β-AgI (P6₃mc) was studied in BLYP, where its a-axis lattice constant equals 4.816 angstrom and its c equals 7.894 angstrom. Experimentally, AgI (P63mc) has a = 4.58, c = 7.494 Å (wurtzite, 298 K). cotunnite-type CaH2 (Pnma) was studied in B3LYP, where its a-axis lattice constant equals 5.950 angstrom, its lattice parameter b equals 3.577 angstrom and its c equals 6.802 angstrom. In experiments on it, a = 5.945, b = 3.592, c = 6.805 Å (powder X-ray diffraction, on the paper's own axes).